Simulation summary

| formula | symmetry | case | functional | remark | result | measured |
|---|---|---|---|---|---|---|
| lithium iron(III) oxide (LiFeO<sub>2</sub>) | C2/m, no. 12 | - | hybrid DFT (HSE06) | - | V/N 9 Å^3/atom | - |
| Al1 K1 Se1 Te1 | I2<sub>1</sub>2<sub>1</sub>2<sub>1</sub>, no. 24 | - | DFT (r2SCAN) | - | lowest zone-center optical phonon frequency (negative if imaginary) 43.58 cm^-1; mean clamped-ion dielectric constant 4.625; direction-averaged n(0) 2.151 | - |
| intermetallic HfMo<sub>4</sub> | R-3m, no. 166 | - | hybrid DFT (HSE06) | without LO-TO splitting | highest phonon wavenumber at q = 0 (without LO–TO splitting) 244 cm^-1 | - |
| Mg2LaYSc2Pt4 | C222 | - | vdW-DF-C09 | doubtful: it includes the strain energy of another functional's geometry | enthalpy of formation -0.9 eV/atom | - |
| Bi1 Ca3 I2 Mg1 P1 | Pm, no. 6 | - | TM | - | directional harmonic mean hole mass ⟨1/m<sub>h</sub>*⟩⁻¹ 0.433 m₀ | - |
| intermetallic Ba<sub>2</sub>SrCa<sub>7</sub>Cd<sub>2</sub> | I4mm, no. 107 | - | PET-OMat-S (machine-learned potential) | - | lowest zone-center optical phonon frequency (negative if imaginary) 34.09 cm^-1 | - |
| TaAlPt4 | F-43m | - | r2SCAN+rVV10 | - | enthalpy of formation -0.2 eV/atom | - |
| intermetallic FePt<sub>2</sub> | Immm, no. 71 | - | DFT (LDA) | - | calculated energy gap 0.0 eV | - |
| Cd5 S3 Se2 | I-4m2, no. 119 | -2% [001] uniaxial strain | DFT-PBEsol | - | strain-induced change in total energy 0.820 meV atom⁻¹; σ (uniaxial, tension positive) -0.491 GPa | - |
| Al1 H1 P1 Rb1 | P6<sub>3</sub>mc, no. 186 | ε<sub>biax</sub> = +3% in the (0001) plane, all other strains zero | DFT-PBEsol | without LO-TO splitting | highest phonon wavenumber at q = 0 (without LO–TO splitting) 1625 cm^-1 | - |
| V4I3Br5 | Cm | - | DD-r2SCANH | not the ground state | calculated energy gap 4.2 eV | - |
| Cu2 O5 Sc2 Se2 Sr3 | I4/mmm, no. 139 | - | MACE-MPA-0 (machine-learned potential) | - | V/N 16 Å^3/atom | - |
| CoSc3N | Pm-3m | - | DFT-PBEsol | - | enthalpy of formation -0.8 eV/atom | - |
| intermetallic Mg<sub>2</sub>PtSn | P6<sub>3</sub>/mmc, no. 194 | - | DFT (r2SCAN) | - | ρ<sub>calc</sub> 7.721 g/cm3; mean NN distance 2.712 angstrom; unit-cell edge length a 4.611 angstrom; c-axis lattice parameter 8.466 angstrom; average distance from the Sn site to its 3 nearest neighbors 2.662 angstrom | - |
| KScSSe | P3m1 | - | PET-OMat-S (machine-learned potential) | - | V/N 27 Å^3/atom | - |
| CrGa | Cmcm | - | mBEEF | - | net spin moment 0.6 Bohr magnetons per atom | - |
| intermetallic BaSr<sub>2</sub>In | I4/mmm, no. 139 | - | PET-OMat-S (machine-learned potential) | - | enthalpy of formation -0.2 eV/atom | - |
| Ti2Cu3Ga | R-3m | on the lattice of Sc2Cu3Ga | r2SCAN+D3(BJ)-ATM | - | net spin moment 0.5 Bohr magnetons per atom | - |
| montroydite (mercuric oxide) | - | ε<sub>biax</sub> = -1% in the (001) plane | rVV10 | - | calculated energy gap 1.0 eV | unstrained HgO (Pnma): band gap 2.19 eV (powder, photoconductivity) |
| C5 Si3 Ta2 | P3m1, no. 156 | -1.5% [0001] uniaxial strain | DFT (r2SCAN) | - | V/N 12 Å^3/atom | - |
| titanium zinc arsenide (Ti<sub>6</sub>Zn<sub>2</sub>As) | P-62m, no. 189 | - | DFT-PBEsol | - | lowest zone-center optical phonon frequency (negative if imaginary) 130.8 cm^-1 | - |
| hafnium tantalum niobium carbide (Hf<sub>4</sub>TaNbC<sub>6</sub>) | C2/m, no. 12 | - | DFT (r2SCAN) | - | V/N 12 Å^3/atom | - |
| intermetallic BaCaZn<sub>2</sub>In<sub>2</sub> | P-3m1, no. 164 | - | DFT (r2SCAN) | - | ρ<sub>calc</sub> 5.446 g/cm3; mean NN distance 2.996 angstrom; unit-cell edge length a 4.799 angstrom; c-axis lattice parameter 8.222 angstrom; average distance from the In site to its 3 nearest neighbors 2.772 angstrom | - |
| intermetallic CoAl<sub>2</sub> | Fm-3m, no. 225 | at the lattice parameters of PtAl<sub>2</sub> | DFT (LDA) | - | lowest zone-center optical phonon frequency (negative if imaginary) 198.6 cm^-1 | - |
| Zn4InGaO7 | P63/mmc | +2.4% biaxial strain in the (0001) plane, other dimensions held | DFT-PBEsol | without LO-TO splitting | highest phonon wavenumber at q = 0 (without LO–TO splitting) 582 cm^-1 | - |
| francium cesium platinum hydride (FrCsPtH<sub>2</sub>) | Cmcm, no. 63 | - | DFT (r2SCAN) | - | V/N 27 Å^3/atom | - |
| intermetallic Sc<sub>3</sub>Rh<sub>2</sub>Zn | P4/mmm, no. 123 | - | MS-PBEl | - | enthalpy of formation -0.8 eV/atom | - |
| intermetallic Au<sub>4</sub>CuAl | Cmmm, no. 65 | - | rev-vdW-DF2 | doubtful: it includes the strain energy of another functional's geometry | enthalpy of formation -0.2 eV/atom | - |
| intermetallic NbPtIn | F-43m, no. 216 | - | DFT-PBEsol | - | elastic constant C<sub>44</sub> 72.86 GPa; VRH Poisson's ratio 0.326; longitudinal wave velocity of the polycrystalline aggregate 4.757 km s⁻¹; isotropic aggregate V<sub>S</sub> 2.418 km s⁻¹; θ<sub>D</sub> from the mean sound velocity 298.3 K | - |
| gallium aluminum nitride (GaAl<sub>3</sub>N<sub>4</sub>) | P3m1, no. 156 | at 10 GPa | DFT (LDA) | - | calculated energy gap 3.7 eV | GaAl3N4 (alloy, P63mc): band gap 5.2 eV (film, doped, 295 K, photoluminescence) |
| zirconium titanium silicide (ZrTi<sub>2</sub>Si<sub>6</sub>) | C222, no. 21 | - | MS1 | - | V/N 15 Å^3/atom | - |
| intermetallic LaCu<sub>4</sub>In | Cmmm, no. 65 | - | DFT-PBEsol | - | longitudinal wave velocity of the polycrystalline aggregate 4.351 km s⁻¹; isotropic aggregate V<sub>S</sub> 2.221 km s⁻¹; θ<sub>D</sub> from the mean sound velocity 288.5 K | - |